DFT results

| crystal | space group | system | method | remark | maximum zone-center phonon frequency (no LO-TO splitting) [cm⁻¹] | expt. |
|---|---|---|---|---|---|---|
| cubic SrTiO₃ | - | ε_biax = +1.6% in the (001) plane, all other strains zero | DFT (PBE) | without LO-TO splitting | 492 | unstrained SrTiO3 (cubic perovskite, Pm-3m): highest zone-centre phonon 546.1 cm⁻¹ (single crystal, 300 K, FTIR reflectivity) |
| Al3 As1 P2 | P3m1, no. 156 | uniaxial [0001] strain of -0.75% | DFT (LDA) | without LO-TO splitting | 446 | - |
| CdCl2-type NiCl₂ | - | +1% (0001) biaxial strain | DFT (LDA) | without LO-TO splitting | 283 | - |
| Ge1 Ru4 Si3 | R3, no. 146 | - | PET-OMAD-S (machine-learned potential) | without LO-TO splitting | 425 | - |
| Hf1 N2 Zr1 | P4/mmm, no. 123 | uniaxial [100] strain of +2% | rev-vdW-DF2 | without LO-TO splitting | 523 | - |
| Al2NP | P3m1 | - | DFT (PBE) | without LO-TO splitting | 630 | - |
| Cu2 Na1 | Fd-3m, no. 227 | with the lattice vectors of NaAg₂ | DFT (PBEsol) | without LO-TO splitting | 151 | - |
| Cd1 S3 Se1 Zn3 | Cm, no. 8 | ε_biax = +1.6% in the (001) plane, all other strains zero | DFT (r2SCAN) | without LO-TO splitting | 311 | - |
| As3 Ga2 Sb1 | P3m1, no. 156 | - | DFT (LDA) | without LO-TO splitting | 277 | - |
| SiGe | Pmma | +1.2% uniaxial strain along [001] | Tersoff (force field) | without LO-TO splitting | 507 | Si0.5Ge0.5 (diamond-type random alloy, Fd-3m): highest zone-centre phonon 490 cm⁻¹ (film, 300 K, Raman scattering) |
| Al7P4As3 | R3m | - | PET-OMat-S (machine-learned potential) | without LO-TO splitting | 452 | - |
| CsCl-type MgPd | Pm-3m | - | DFT (PBEsol) | without LO-TO splitting | 247 | - |
| β-GaN | - | external pressure of 8 GPa | DFT (PBEsol) | without LO-TO splitting | 565 | GaN (F-43m) at ambient pressure: highest zone-centre phonon 552 cm⁻¹ |
| As2 Hg1 O6 | P-31m, no. 162 | - | PET-OMat-S (machine-learned potential) | without LO-TO splitting | 690 | - |
| wurtzite BN | - | ε_biax = -3% in the (10-10) plane, all other strains zero | DFT (PBE) | without LO-TO splitting | 1166 | unstrained BN (hexagonal, AA' stacking, P63/mmc): highest zone-centre phonon 1366 cm⁻¹ (Raman spectroscopy) |
| Ba2 In1 Nb1 O6 | P4/mmm, no. 123 | - | DFT (PBEsol) | without LO-TO splitting | 724 | - |